First-principles data

Experimentally, Zr2N2S (P63/mmc) has an optical gap of 2.9 eV (film, nanostructure, 99 nm, ellipsometry). With HSE06 hybrid DFT, we obtain for alpha-Zr2N2S (-0.8% uniaxial strain along [0001]) a calculated electronic band gap of 1.48 eV. With DFT (PBEsol), we obtain for ordered KCuSe0.25S0.75 (Imm2, no. 44) (+2.4% biaxial strain in the (010) plane) a V/N of 22.4 A^3/atom. Calculations on N2 Si1 Sr1 (I-42d, no. 122) with DFT (PBEsol) yield a static relative permittivity of 14.9. Calculations on Ga1 Mo6 Sb1 (Pm-3, no. 200) with WC yield a calculated electronic band gap of 0.00 eV.